{"formula": "HfSn2SSe5", "sg": "P3m1", "xc": "vdW-DF", "computed E_gap [eV]": 0.77}
{"formula": "Mg2ZrAu", "sg": "I4/mmm", "xc": "r2SCAN+rVV10", "computed E_gap [eV]": 0.00}
{"formula": "ZrTe (zirconium monotelluride)", "sg": "P6_3mc", "xc": "WC", "computed E_gap [eV]": 0.00}
{"formula": "C6H5PO3", "sg": "P21/m", "case": "at 1 GPa", "xc": "TPSS", "computed E_gap [eV]": 2.66}
{"formula": "Cd4SnSiO8", "sg": "P2/m", "xc": "HSE06@PBE", "computed E_gap [eV]": 2.17}
{"formula": "HfRh4In2Si (hafnium rhodium indium silicide)", "sg": "P4/mmm", "xc": "HSEsol", "computed E_gap [eV]": 0.00}
{"formula": "K2AuCuSe2 (potassium gold copper selenide)", "sg": "C2/m", "xc": "SG4", "computed E_gap [eV]": 1.25}
{"formula": "RbLi3Ga4H4", "sg": "Pm", "xc": "HSE06", "computed E_gap [eV]": 0.62}
{"formula": "C4H12Si", "sg": "Pnma", "xc": "rMGGAC", "computed E_gap [eV]": 6.86}
{"formula": "YMnNiP2 (yttrium manganese nickel phosphide)", "sg": "I-4m2", "xc": "N12-SX", "computed E_gap [eV]": 0.00}
{"formula": "CuCoS2", "sg": "P63/mmc", "xc": "TASK", "computed E_gap [eV]": 0.59}
{"formula": "SrPt2PbGe (strontium platinum lead germanide)", "sg": "P4/nmm", "xc": "r2SCAN+SOC", "computed E_gap [eV]": 0.00}
{"formula": "phi-AgIn2", "case": "uniaxial strain ε = +0.75% along [001]", "xc": "HISS", "computed E_gap [eV]": 0.00, "measured": "unstrained AgIn2 (C16, I4/mcm): band gap 0 eV (a metal, no gap)"}
{"formula": "Rb3BiAs6Se12", "sg": "P-3", "xc": "HSE06", "computed E_gap [eV]": 2.24}
{"formula": "CrWN2 (chromium tungsten nitride)", "sg": "Pmm2", "xc": "r2SCAN+rVV10", "computed E_gap [eV]": 0.00}
{"formula": "C24H15F6O8NS8", "sg": "P-1", "xc": "r2SCAN+rVV10", "computed E_gap [eV]": 0.40}
{"formula": "RbHg2ScTe4", "sg": "I222", "xc": "GW (G0W0@PBEsol)", "computed E_gap [eV]": 2.32}
{"formula": "fluorite-type purple plague", "case": "-2% (111) biaxial strain", "xc": "HSEsol", "computed E_gap [eV]": 0.00, "measured": "unstrained AuAl2 (Fm-3m): band gap 0 eV (a metal, no gap)"}
{"formula": "TaAs2 (tantalum diarsenide)", "sg": "C2/m", "case": "(001)-plane biaxial strain: +2%, cell clamped out of plane", "xc": "HSE06", "computed E_gap [eV]": 0.00}
{"formula": "orthorhombic strontium stannate", "sg": "Pnma", "xc": "RS-DDH", "computed E_gap [eV]": 4.39, "measured": "band gap 3.88 eV (powder, optical absorption edge)"}
{"formula": "PdPtB (palladium platinum boride)", "sg": "P2/m", "xc": "HSE06", "computed E_gap [eV]": 0.00}
{"formula": "PtAg3", "sg": "P63/mmc", "case": "started as P63/mmc", "xc": "PBEsol", "computed E_gap [eV]": 0.00}
{"formula": "VSn2TaO8 (vanadium tin tantalum oxide)", "sg": "Immm", "xc": "HSE06", "computed E_gap [eV]": 2.26}
{"formula": "HgZn4SeTe4", "sg": "Cm", "case": "under an applied pressure of 3 GPa", "xc": "HSE06", "computed E_gap [eV]": 1.53}